Calculated properties

crystal & space group & case & expt. & functional & computed min. direct gap [eV] \\
\hline
Cd3Zn2Se2Te3 & R3m & +1.5% biaxial strain in the (0001) plane & - & LDA & 0.209 \\
monoclinic hafnium dioxide & - & +3% uniaxial strain along [001] & unstrained HfO2 (monoclinic, P21/c): smallest direct gap 5.61 eV (powder, 300 K, diffuse reflectance) & OFR2 & 4.222 \\
aluminum orthoniobate & F-43m & - & - & SCAN & 5.375 \\
chalcopyrite-type zinc germanium diphosphide & - & -1.5% biaxial strain in the (001) plane, other dimensions held & unstrained ZnGeP2 (I-42d): smallest direct gap 2.39 eV (300 K, reflectance spectra) & SCAN & 1.646 \\